Simulation summary

compound	space group	system	measured	theory	remark	magnetic moment [μ_B/atom]
Zn3CuO4	P-43m	-	-	LDA	-	0.11
Ti2CrIr2CuGa2	P-4m2	+1% uniaxial strain along [100]	-	r2SCAN	-	0.22
AsCuNpO	P4/nmm, no. 129	-	-	r2SCAN	-	0.78
IrNiFe2Ag3	Cm	-	-	PBEsol	-	0.91
Ga2Rh2U	Fmmm, no. 69	-	-	PBEsol	-	0.00
Zr6VCrMn8	I4/mmm	-	-	PBEsol	doubtful	0.17
Fe7Pt	I4/mmm	-	-	r2SCAN+rVV10	-	2.47
CoMo6	R-3m, no. 166	pressurized to 1.5 GPa	-	PBEsol	-	0.30
Mn4PbSe2Te3	I-4m2, no. 119	fixed PbCd4Se2Te3 cell	-	PBEsol	-	2.00
CrN5Ti2Zr2	Cm, no. 8	magnetic ordering: UUD	-	r2SCAN	-	0.08
Co6NiSn2Si2	P3m1	on the lattice of Co6NiGe2Si2	-	HSE06	-	0.68
Ru6SnZn5	Cmmm, no. 65	-	-	r2SCAN	-	0.42
CoMnRhSi	F-43m, no. 216	(001) biaxial strain, ε = -3%	-	HSE12	-	1.27
AuSb2U	P4/nmm, no. 129	-	saturation moment per atom = 0.2 μB (1.9 K, spontaneous magnetization)	LDA	not the ground state	0.55
B2Mn	P6/mmm, no. 191	+2.4% [0001] uniaxial strain	unstrained B2Mn (AlB2 type, P6/mmm): saturation moment per atom = 0.0633 μB	mTASK	-	0.00
SrCaIrGaO6	Cm	+1% uniaxial strain along [001]	-	r2SCAN	-	0.20
MnTeS2	R-3m	-2% biaxial strain in the (0001) plane	-	r2SCAN	-	1.06
FeLaO3	Imma, no. 74	(001) biaxial strain, ε = +1.6%	unstrained FeLaO3 (orthorhombic perovskite, Pnma): saturation moment per atom = 0.0088 μB (single crystal, in a saturating field, weak ferromagnetic moment of canted antiferromagnet, bulk)	PBEsol	-	0.59
Co4FePtNi12	P-1	-1% uniaxial strain along [100]	-	HSE06	-	1.15
paramelaconite (Cu4O3)	-	-1.5% [100] uniaxial strain	-	r2SCAN	-	0.28
NiO2Rb3	P42/mnm, no. 136	ferromagnetic	-	PBEsol+U	-	0.17
CuFe2PdTe8	C2/m, no. 12	-	-	LDA	-	0.03
NiO3Sc	Pnma, no. 62	opposite spins on successive (001) layers	-	PBEsol	-	0.00
SSiU	P4/nmm, no. 129	(001) biaxial strain, ε = +0.8%	-	r2SCAN	-	0.75